Simulation summary

Within PBE, Ag2Cu2In3Sn (Pmm2, orthorhombic) is found to have a mean atomic volume of 20.3 A^3/atom. Within CHGNet 0.3.0 (machine-learned potential), Ti3SeS2 (Cm) is found to have a mean atomic volume of 15.8 A^3/atom. Within PBE, ScAuAl (F-43m, cubic) is found to have a mean atomic volume of 21.2 A^3/atom. Within SevenNet-l3i5 (machine-learned potential), ScInAlN3 (C2/m, monoclinic) (-3.6% biaxial strain in the (100) plane) is found to have a mean atomic volume of 10.8 A^3/atom. Na2F (P-3m1, trigonal) was studied in PBE (remark: doubtful: the cell isn't fully relaxed), where its mean atomic volume equals 20.4 A^3/atom. SnHfSiO6 (P2, monoclinic) was studied in SevenNet-l3i5 (machine-learned potential), where its mean atomic volume equals 20.5 A^3/atom. Within PET-MAD-S 1.6 (machine-learned potential), In3Al3PAs5 (Cm, monoclinic) (-1.5% uniaxial strain along [001]) is found to have a mean atomic volume of 24.9 A^3/atom. PTaO4 (Cmmm, orthorhombic) was studied in MACE-MPA-0 (machine-learned potential), where its mean atomic volume equals 10.3 A^3/atom. Within PBEsol, Al2PAs (P3m1, trigonal) is found to have a mean atomic volume of 21.7 A^3/atom. Nb3Mo3AgAl (Pmm2, orthorhombic) (-1.2% uniaxial strain along [010]) was studied in PBEsol, where its mean atomic volume equals 16.0 A^3/atom. MnFeCoNi (Pmm2, orthorhombic) (+1.6% biaxial strain in the (001) plane) was studied in PET-OMat-S (machine-learned potential), where its mean atomic volume equals 11.0 A^3/atom. NbMoS4 (R3m, rhombohedral) (+1.6% uniaxial strain along [1-100]) was studied in GFN1-xTB (tight binding), where its mean atomic volume equals 16.9 A^3/atom. Experiment gives unstrained ErSb (Fm-3m) a volume of 28.46 Å³/atom (diffraction). B1 ErSb (+1% biaxial strain in the (111) plane) was studied in PBE, where its mean atomic volume equals 30.6 A^3/atom. Mo2Ru2CN3 (P3m1, trigonal) was studied in PBE, where its mean atomic volume equals 10.5 A^3/atom. YLuTa2O8 (P2, monoclinic) was studied in r2SCAN, where its mean atomic volume equals 12.1 A^3/atom. Within PET-OMat-S (machine-learned potential), Sr2GaAl2Ge (Pmm2, orthorhombic) (+0.75% biaxial strain in the (100) plane) is found to have a mean atomic volume of 26.8 A^3/atom. K2CuLaCl6 (Fm-3m, cubic) (at 2 GPa) was studied in PBEsol, where its mean atomic volume equals 26.5 A^3/atom. Within LDA, cubic antiperovskite Ba3NAs (-0.5% uniaxial strain along [111]) is found to have a mean atomic volume of 30.0 A^3/atom. Within r2SCAN, SrAl2HfO6 (R32, rhombohedral) is found to have a mean atomic volume of 10.2 A^3/atom. Sr3CoIrO6 (R-3c, rhombohedral) (+1.5% biaxial strain in the (0001) plane) was studied in PBEsol, where its mean atomic volume equals 13.5 A^3/atom. Experimentally, unstrained CoTiSn (F-43m) has a volume of 18.08 Å³/atom (diffraction). CoTiSn (P63/mmc, hexagonal) (+1.5% biaxial strain in the (10-10) plane) was studied in PBE, where its mean atomic volume equals 15.9 A^3/atom. MnFeNi6 (P4/mmm, tetragonal) was studied in SevenNet-0 (machine-learned potential), where its mean atomic volume equals 11.2 A^3/atom. Within PET-MAD-S 1.6 (machine-learned potential), RbHgH3 (Pm-3m, cubic) is found to have a mean atomic volume of 14.1 A^3/atom. Within PET-OMat-S (machine-learned potential), TaNb2CN2 (C2, monoclinic) (+1.2% biaxial strain in the (100) plane) is found to have a mean atomic volume of 11.4 A^3/atom.